cubic MgZrRu4 (space group F-43m) was studied in HSE06 hybrid DFT (remark: without LO-TO splitting), where its maximum zone-center phonon frequency (no LO-TO splitting) equals 313 cm^-1.

Within SCAN+rVV10, La2ZnAl3 (space group R-3m) is found to have a cell volume per atom of 21.6 Å^3/atom.

Within DFT (PBEsol), tetragonal BaMoO4 (space group I41/amd) (remark: without LO-TO splitting) is found to have a maximum zone-center phonon frequency (no LO-TO splitting) of 911 cm^-1. As measured, BaMoO4 (I41/a) has a highest zone-centre phonon of 892 cm⁻¹ (spontaneous Raman).

monoclinic La2YRu3Si6 (space group C2/m) was studied in HSE06 hybrid DFT, where its cell volume per atom equals 18.6 Å^3/atom.

Within PET-OMAD-S (machine-learned potential), LaScPS (space group R3m) (remark: without LO-TO splitting) is found to have a maximum zone-center phonon frequency (no LO-TO splitting) of 318 cm^-1.

rhombohedral NaNiCl3 (space group R-3) was studied in SCAN (remark: doubtful: it includes the strain energy of another functional's geometry), where its E_form equals -1.49 eV per atom.

Within PET-OMat-S+D3(BJ) (machine-learned potential), trigonal ordered HfSe0.5S1.5 (space group P-3m1) is found to have a cell volume per atom of 22.3 Å^3/atom.

Within WC, rhombohedral Hf2TaV3N6 (space group R32) (at the lattice parameters of Hf2TaNb3N6) is found to have an electronic density of states near the Fermi level (within about 0.4 eV) of 0.489 states/eV per atom.

orthorhombic SrEuPt2Ge6 (space group Amm2) was studied in MS-PBEl, where its E_form equals -0.71 eV per atom.

triclinic BaAgI5Br (space group P1) was studied in HSE12s, where its cell volume per atom equals 48.1 Å^3/atom.

orthorhombic BaAl2Se4 (space group Ama2) was studied in MACE-MPA-0 (machine-learned potential), where its E_form equals -1.24 eV per atom.

tetragonal Cd2Zr2Zn (space group I4/mmm) was studied in PET-MAD-S 1.6 (machine-learned potential), where its K0 equals 84 GPa.

trigonal In5GaSe3S3 (space group P3m1) was studied in PET-OMAD-S+D3(BJ) (machine-learned potential) (remark: without LO-TO splitting), where its maximum zone-center phonon frequency (no LO-TO splitting) equals 289 cm^-1.

Within SOGGA11, cubic TiMoNiAl (space group F-43m) is found to have a frequency of the lowest Γ-point optical mode (negative values denote imaginary frequencies) of 172.9 cm^-1.

ZrCo3Si2 (space group P6/mmm) was studied in r2SCAN meta-GGA, where its electronic density of states near the Fermi level (within about 0.2 eV) equals 0.507 states/eV per atom, its shear modulus (VRH average) equals 143.7 GPa, its E_VRH equals 353.9 GPa, its c11 equals 402.0 GPa, its c12 equals 91.58 GPa and its c13 equals 134.0 GPa.

Within DFT (PBEsol), tetragonal LuYInGa (space group P4mm) is found to have an intraband plasma energy for polarisation parallel to the basal plane of 4.472 eV, an unscreened plasma frequency along c of 3.934 eV, a ρ × λ (directional average) of 16.96 10⁻¹⁶ Ω m², an in-plane ρλ product of 15.94 10⁻¹⁶ Ω m² and an out-of-plane (c-axis) ρλ product of 19.48 10⁻¹⁶ Ω m².

trigonal NiNbTe (space group P3m1) (at the lattice parameters of NiSbTe) was studied in r2SCAN+rVV10, where its net magnetization equals 0.33 Bohr magnetons per atom.

cubic Mn3Al (space group Fm-3m) was studied in DFT (PBEsol) (remark: not the ground state), where its cell volume per atom equals 11.1 Å^3/atom.

Cu10SnGe (space group C2/m) (at 3 GPa) was studied in r2SCAN meta-GGA, where its cell volume per atom equals 12.4 Å^3/atom.

trigonal SrZnAsH (space group P3m1) was studied in DFT (PBEsol), where its c13 equals 27.50 GPa, its c33 equals 68.74 GPa, its c44 equals 43.27 GPa, its Poisson's ratio νH in the Hill approximation equals 0.212, its aggregate compressional wave velocity VP equals 4.551 km/s and its speed of sound (shear waves, polycrystal) equals 2.752 km/s.

orthorhombic ordered InAs0.25Sb0.75 (space group Pmm2) ((001)-plane biaxial strain: -1%) was studied in PET-OMat-S (machine-learned potential), where its energy relative to the unstrained structure equals 1.079 meV/atom and its average in-plane stress (tensile positive) equals -0.508 GPa.

orthorhombic NbHfB2 (space group Amm2) was studied in MACE-MPA-0 (machine-learned potential), where its cell volume per atom equals 12.1 Å^3/atom.

scheelite-type BaWO4 ((001)-plane biaxial strain: -1%) was studied in DSH, where its computed energy gap equals 8.13 eV.

Within SOGGA, Na2PbHgCl6 (space group R3) (+0.75% uniaxial strain along [1-100]) is found to have a one-third of the trace of the high-frequency dielectric tensor of 3.863 and an orientationally averaged refractive index in the long-wavelength limit of 1.965.